CHGNet 0.3.0 (machine-learned potential) predicts that In4SiO8 in C2/m (at 1.5 GPa) has a mean atomic volume of 13 A^3/atom.
PBE predicts that AuMnSb in I-4m2 (in the CuMnSb lattice) has a density of states N(E) averaged over approximately EF ± 0.4 eV of 0.285 states/eV per atom and a maximum local spin moment of 3.895 Bohr magnetons. In the lab, unstrained AuMnSb (F-43m) shows an ordered moment of 4.2 μB (for Mn).
PBE predicts that Cs2Pb2F3I3 in Pmm2 has a me* of 3.35 mₑ.
PBE predicts that TiNbN₂ in Imma has a theoretical band gap of 0.0 eV.
LAK gives TaNbTi2Si4 in Pmmm (at 2.5 GPa) a mean atomic volume of 15 A^3/atom.
GW (G₀W₀@PBE) gives cubic NaTaO₃ a theoretical minimum vertical band gap of 4.273 eV. As measured, NaTaO3 (perovskite, Pnma) has a band gap of 4.0 eV (powder, solid-state synthesis at 850 °C).
HSE06@PBE predicts that Mg3Pb3Zn2S8 in C2/m has a theoretical minimum vertical band gap of 2.046 eV.
PBEsol predicts that ordered Sn₀.₂₅Ge₀.₇₅O₂ in Immm has a longest O bond length in the first coordination shell of 2.029 Å.